Crystal	Symmetry	Case	experiment	Theory	Remark	Result
TiTe	Fm-3m	-	TiTe (P63/mmc): volume = 20.34 Å³/atom (diffraction)	GGA-PBE	not the ground state	volume per atom 23 Å³ per atom
TaSbO5	P2/m	-	-	r²SCAN	-	hole effective mass (harmonic mean over directions) 1.495 m_e
ordered MoSe<sub>0.5</sub>Te<sub>1.5</sub>	P3m1	ε<sub>biax</sub> = +1.5% in the (0001) plane	-	DFT-LDA	doubtful	CBM effective mass 0.79 m_e
Ba<sub>3</sub>SnTi<sub>2</sub>O<sub>9</sub>	Cmm2	-	-	GGA-PBE	-	calculated smallest valence-to-conduction band gap at the same k-point 2.479 eV
CoC2N2S2	-	sheet, +2% biaxial strain in its plane	-	rSCAN	-	highest spin moment of any atom 0.846 Bohr magnetons
MgIr<sub>2</sub>Al	Fm-3m	-	-	PW91	without LO-TO splitting	highest phonon wavenumber at q = 0 (without LO–TO splitting) 363 cm^-1
VPt<sub>2</sub>Ni	P2<sub>1</sub>/m	-	-	GGA-PBE	-	ΔH<sub>f</sub> -0.4 eV/atom
rock salt tin arsenide	-	-	-	DFT-LDA	-	compression modulus 76 GPa